{"formula": "PNO2F6", "sg": "C2/m", "case": "ε_biax = -2% in the (001) plane", "xc": "r²SCAN+D3(BJ)", "calculated lowest direct band-gap energy E_dir [eV]": 4.035}
{"formula": "HfRb4S4", "sg": "I-42m", "case": "at p = 1 GPa", "xc": "r2SCAN", "calculated lowest direct band-gap energy E_dir [eV]": 3.108}
{"formula": "wollastonite-type CaGeO3", "case": "ε_biax = +2.4% in the (001) plane", "xc": "HSE12s", "calculated lowest direct band-gap energy E_dir [eV]": 5.608}
{"formula": "SnMg5S4Te2", "sg": "P3m1", "case": "in the unit cell of Mg5ZnS4Te2", "xc": "PBEsol", "calculated lowest direct band-gap energy E_dir [eV]": 1.462}
{"formula": "TaLiSe3", "sg": "Pnma", "xc": "r²SCANh", "calculated lowest direct band-gap energy E_dir [eV]": 0.628}
{"formula": "In2MgO4", "sg": "Cmce", "xc": "DD-RSH-CAM", "calculated lowest direct band-gap energy E_dir [eV]": 3.060}
{"formula": "Rb2TeO2F4", "sg": "I4/m", "xc": "DD-r²SCANH", "calculated lowest direct band-gap energy E_dir [eV]": 8.746, "median optical transition energy [eV]": 19.06}
{"formula": "Al2PAs", "sg": "P3m1", "xc": "PBEsol", "calculated lowest direct band-gap energy E_dir [eV]": 1.779}
{"formula": "SiSn", "sg": "P3m1", "xc": "B3LYP", "calculated lowest direct band-gap energy E_dir [eV]": 1.437}
{"formula": "CIn4Cl6O", "sg": "R3m", "xc": "optB86b-vdW", "calculated lowest direct band-gap energy E_dir [eV]": 1.917}
{"formula": "Ge3SnSeTe3", "sg": "R3m", "xc": "HSE06", "calculated lowest direct band-gap energy E_dir [eV]": 0.937, "orientationally averaged effective hole mass (harmonic average) [m₀]": 0.191}
{"formula": "thortveitite-type Sc2Ge2O7", "sg": "C2/m", "case": "at p = 9 GPa", "xc": "r²SCAN50", "calculated lowest direct band-gap energy E_dir [eV]": 10.10, "median optical transition energy [eV]": 15.02}
{"formula": "Cd3MgSe3Te", "sg": "P3m1", "xc": "HSE06", "calculated lowest direct band-gap energy E_dir [eV]": 1.227}
{"formula": "SnHg2SiP4", "sg": "I-4", "case": "in the unit cell of Hg2GeSiP4", "xc": "HSE06", "calculated lowest direct band-gap energy E_dir [eV]": 1.671}
{"formula": "theta-Al2O3", "sg": "C2/m", "case": "shear strain of +2.25% between the [100] and [010] directions", "lab value": "unstrained Al2O3 (α, R-3c): band gap = 8.7 eV (single crystal)", "xc": "DD-r²SCANH", "calculated lowest direct band-gap energy E_dir [eV]": 8.757}
{"formula": "Br", "sg": "Cmce", "xc": "HSE06+D3(BJ)", "calculated lowest direct band-gap energy E_dir [eV]": 2.393}
{"formula": "Ga4Se3S", "sg": "P6_3mc", "xc": "HSE06+D3(BJ)", "calculated lowest direct band-gap energy E_dir [eV]": 2.000}
{"formula": "Al2Ga2NAs3", "sg": "P-4m2", "xc": "HSE06", "calculated lowest direct band-gap energy E_dir [eV]": 1.185, "median optical transition energy [eV]": 5.291}
{"formula": "LiNbN2", "sg": "R-3m", "xc": "PBEsol0", "calculated lowest direct band-gap energy E_dir [eV]": 2.897}
{"formula": "Ti4Sn3SrO12", "sg": "Amm2", "case": "at p = 16 GPa", "xc": "HSE06", "calculated lowest direct band-gap energy E_dir [eV]": 1.782}
{"formula": "GaZn2AgS2Se2", "sg": "Cm", "xc": "r2SCAN", "calculated lowest direct band-gap energy E_dir [eV]": 0.785}
{"formula": "brannerite-type V2ZnO6", "case": "ε_biax = +3% in the (010) plane", "lab value": "unstrained V2ZnO6 (C2/m): smallest direct gap = 2.6 eV (powder, diffuse reflectance)", "xc": "r²SCAN0", "calculated lowest direct band-gap energy E_dir [eV]": 4.796}
{"formula": "α-quartz GeO2", "sg": "P3_121", "case": "-3% uniaxial deformation along [0001], cell otherwise fixed", "lab value": "unstrained GeO2 (hexagonal, quartz type, P3121): band gap = 6.6 eV", "xc": "DD-r²SCANH", "calculated lowest direct band-gap energy E_dir [eV]": 7.548}
{"formula": "BaCaAl4Se4Te4", "sg": "C222", "case": "+1.5% uniaxial strain along [010], other dimensions held", "xc": "EV93", "calculated lowest direct band-gap energy E_dir [eV]": 2.703}
{"formula": "ZrMgLiNaSe4", "sg": "P2/m", "case": "uniaxial strain ε = -1% along [100]", "xc": "vdW-DF-cx", "calculated lowest direct band-gap energy E_dir [eV]": 0.536}
{"formula": "LaRbS2", "sg": "R-3m", "xc": "M11", "calculated lowest direct band-gap energy E_dir [eV]": 8.259}
{"formula": "oxammite (C2H10N2O5)", "case": "ε_biax = +1.6% in the (100) plane", "xc": "HSE06+D3", "calculated lowest direct band-gap energy E_dir [eV]": 5.142, "strain energy Es [meV atom⁻¹]": 0.498, "mean in-plane normal stress in the tension-positive convention [GPa]": 0.975}
{"formula": "Sc3Ga2InN6", "sg": "Amm2", "xc": "LDA", "calculated lowest direct band-gap energy E_dir [eV]": 0.288}
{"formula": "Sn2MgCaO6", "sg": "Pmn2_1", "case": "in the unit cell of CaMgTi2O6", "xc": "PBEsol", "calculated lowest direct band-gap energy E_dir [eV]": 3.254}
{"formula": "SnSi5C6", "sg": "R3", "case": "uniaxial strain ε = -3% along [0001]", "xc": "r2SCAN", "calculated lowest direct band-gap energy E_dir [eV]": 3.305}
{"formula": "Be8CoIrAl2", "sg": "P-4m2", "xc": "HSE06", "remark": "doubtful: the k-points may have missed a band edge, or a crossing of bands", "calculated lowest direct band-gap energy E_dir [eV]": 1.005}
{"formula": "GaScZn4O7", "sg": "P6_3/mmc", "xc": "RS-DDH", "calculated lowest direct band-gap energy E_dir [eV]": 3.712}